DFT results

Within HSE06, a (11-20) slab of CsRbClI in R3m, rhombohedral (10.2 Å thick) is found to have a conduction band minimum below the vacuum level of 1.41 eV. A (100) slab of BaSrHfZrO6 in I-4, tetragonal (8.8 Å thick) was studied in PBEsol, where its conduction band minimum below the vacuum level equals 2.22 eV. The (11-20) surface of wurtzite CuCl in P63mc (7.7 Å film) was studied in PW91, where its conduction band minimum below the vacuum level equals 3.60 eV. Within PBEsol, a (0001) slab of lonsdaleite (C) in P63/mmc, hexagonal (H-capped slab of thickness 10.4 Å) is found to have a conduction band minimum below the vacuum level of 0.77 eV. Within PBEsol, a (11-20) slab of CdZnSe2 in P3m1, trigonal (4.1 Å thick) is found to have a conduction band minimum below the vacuum level of 3.59 eV. A (010) slab of SnPb2Mg3Se6 in C2/m, monoclinic (18.5 Å thick) was studied in PBE, where its conduction band minimum below the vacuum level equals 3.67 eV. Within PBE, a sheet of GeBi2Te4 (under +3% of biaxial strain in its plane) (remark: doubtful) is found to have a conduction band minimum below the vacuum level of 4.70 eV. The (11-20) surface of CdZnSSe in R3m (4.1 Å film) was studied in PBE+D3(BJ), where its conduction band minimum below the vacuum level equals 3.70 eV. In the lab, the (10-10) surface of ZnO (P63mc) shows an electron affinity of 4.6 eV ((10-10) face). A (10-10) slab of wurtzite ZnO (8.4 Å thick) was studied in HSE06@PBE, where its conduction band minimum below the vacuum level equals 4.65 eV. As measured, Si3N4 (amorphous) has an electron affinity of 2.1 eV. Within PBEsol+D3(BJ), the (0001) surface of beta-Si3N4 in P63/m (5.8 Å film) is found to have a conduction band minimum below the vacuum level of 3.83 eV. Within LDA, a freestanding sheet of 3R-WS2 in R3m, rhombohedral (2 layers thick) (remark: doubtful) is found to have a conduction band minimum below the vacuum level of 4.16 eV. Within HSE06@PBE, a sheet of HAlO2 in Cmc21 (3 layers) is found to have a conduction band minimum below the vacuum level of 0.97 eV.